formula, space group, theory, cell volume per atom [Å3/atom], expt.
Au₉Pt₃Sr, C2/m, r2SCAN, 18.8, -
FeRu₅Sc₂Si₂, P4/mbm, r2SCAN, 14.7, -
O₂PTi₃, P3̄m1, r2SCAN, 11.7, -
AlGaLa, P6̄m2, r2SCAN, 24.7, -
Y3Pt12Zn, P4/mmm, r2SCAN, 16.6, -
C₃₂Cl₁₆CuN₈, C2/m, r2SCAN+rVV10, 14.6, "volume 14.98 Å³/atom (295 K, diffraction)"
In₄La₃Rh₂, P6̄, r2SCAN, 24.9, -
C₂₂H₃₈F₆MnN₈O₄P, P1̄, r2SCAN+rVV10, 8.7, -